cubic PbCsBr₃ | HSE06@PBE | computed band gap Eg: 2.39 eV
CdZnSSe in No. 6, +2% uniaxial strain along [010], other dimensions held | HSE06@PBE | computed band gap Eg: 1.82 eV [expt.: Cd0.5Zn0.5S0.5Se0.5 (wurtzite, P63mc): band gap = 2.45 eV (film, 300 K, optical transmission)]
GaCr₄SiC₂ in No. 187 | PET-OMat-S (machine-learned potential) | lowest zone-center optical phonon frequency (negative if imaginary): 98.40 cm^-1
HfGe₃O₈ in No. 65, -3.6% biaxial strain in the (001) plane | r²SCAN | lattice parameter a: 6.100 Å | b: 6.220 Å | lattice constant c: 6.109 Å | crystal density: 7.514 g/cc | mean NN distance: 1.870 Å | shortest Ge–neighbor distance in the first coordination shell: 1.823 Å
PbSn₄Ge₃ in No. 156 | DFT-LDA | DOS near EF (about ±0.2 eV): 0.136 states/eV per atom
Si5C3Ge2 in R3m, at 2.5 GPa | GGA-PBEsol | average volume per atom: 13.3 A^3/atom
MoWS₂Se₂, atomically thin sheet, +1.5% biaxial strain in its plane | HSE06@PBE | electron affinity: 3.82 eV
PtAl₃ in No. 221 | rSCAN | average volume per atom: 14.8 A^3/atom
RbLaSi4 in Pmmm | PET-OMat-S (machine-learned potential) | G_VRH: 21.15 GPa | Young's modulus (Voigt–Reuss–Hill average): 52.07 GPa
Zn₂MgS₃ in No. 156, +1% biaxial strain in the (0001) plane | PBE0 | computed band gap Eg: 4.40 eV
RhCo4Ni in P3m1, +1.5% uniaxial strain along [1-100] | GGA-PBEsol | mean transverse normal strain: -0.404 %
Al₂YN₃ in No. 63 | MACE-MPA-0 (machine-learned potential) | E_f: -1.09 eV atom⁻¹
Fe2SSe in P4mm | PET-OMat-S (machine-learned potential) (remark: doubtful: it includes the strain energy of another functional's geometry) | E_f: -0.40 eV atom⁻¹
NbSi₅C₆ in No. 156 | GGA-PBE | crystal density: 3.796 g/cc | mean NN distance: 1.917 Å | lattice parameter a: 3.131 Å | lattice constant c: 15.74 Å | mean bond length between the Nb site and its 4 nearest neighbours: 2.080 Å
MoSSe, sheet, -2% biaxial strain in its plane | GGA-PBEsol | E_strain: 12.75 meV per atom | mean in-plane 2D stress (positive = tensile): -3.449 N/m
AlInS₃ in No. 194 | SevenNet-0 (machine-learned potential) | G_VRH: 21.89 GPa | Young's modulus (Voigt–Reuss–Hill average): 59.94 GPa | elastic tensor component C11: 95.69 GPa | elastic tensor component C12: 72.81 GPa | elastic tensor component C13: 54.62 GPa | elastic tensor component C33: 132.9 GPa
In2AlAs3 in I-4m2 | GGA-PBE | G_VRH: 29.24 GPa | Young's modulus (Voigt–Reuss–Hill average): 74.35 GPa | elastic tensor component C11: 99.94 GPa | elastic tensor component C12: 22.61 GPa | elastic tensor component C13: 40.94 GPa | elastic tensor component C33: 79.21 GPa
ZnMgO₂ in No. 160, +0.8% biaxial strain in the (0001) plane | GGA-PBEsol | average volume per atom: 12.0 A^3/atom
SiC in No. 51 | LAK | DOS near EF (about ±0.2 eV): 0.168 states/eV per atom | Fermi-surface average of vF: 8.481 10⁵ m/s
rock-salt ZrN in Fm-3m | DFT-LDA | bulk elastic modulus: 286 GPa [expt.: bulk modulus = 216 GPa (single crystal, from measured single-crystal elastic constants)]
HgMgSe₂ in No. 186 | GGA-PBE | average volume per atom: 28.8 A^3/atom
In₄NPAs₂ in No. 160 | PBE+D3 (remark: doubtful: it includes the strain energy of another functional's geometry) | E_f: -0.03 eV atom⁻¹
Ga₂PAs in No. 156, +3% biaxial strain in the (0001) plane | r²SCAN | out-of-plane strain normal to (0001): -1.172 %
Ga4Al3PAs6 in R3m | GGA-PBEsol | average volume per atom: 22.4 A^3/atom
B27 TiSi, -1% uniaxial strain along [001] | GGA-PBEsol | DOS near EF (about ±0.2 eV): 0.291 states/eV per atom | E_strain: 1.387 meV per atom | uniaxial stress (tension positive): -2.982 GPa
ε-FeSi, +0.8% uniaxial strain along [001] | GW (G0W0@PBEsol) (remark: doubtful: the step to a band edge, which was taken from another method's bands, may not hold here) | computed band gap Eg: 0.17 eV [expt.: unstrained FeSi (P213): band gap = 0.06 eV (electrical transport)]
Cd2ZnTe3 in I-4m2 | Stillinger-Weber (force field) | average volume per atom: 32.0 A^3/atom
Mo4SSeTe6 in P3m1 | HSE06@PBE (remark: doubtful: the step to a band edge, which was taken from another method's bands, may not hold here) | computed smallest valence-to-conduction band gap at the same k-point: 0.552 eV
GaSe, atomically thin sheet | GLLB-SC | average electron effective mass: 0.17 m₀
Fe₂Mn in No. 164, +0.75% biaxial strain in the (0001) plane | GGA-PBE | DOS near EF (about ±0.2 eV): 1.223 states/eV per atom | Fermi-surface average of vF: 2.767 10⁵ m/s | degree of spin polarisation around EF: 51.83 % | largest on-site spin moment: 2.109 μ_B | E_strain: 1.631 meV per atom | average of the two in-plane principal stresses (tension taken as positive): 3.295 GPa
alpha-AlNaO₂ | r²SCAN | average electron effective mass: 0.41 m₀
Ge₂Pb₃C₃Sn₂ in No. 160 | r²SCAN | DOS near EF (about ±0.2 eV): 0.217 states/eV per atom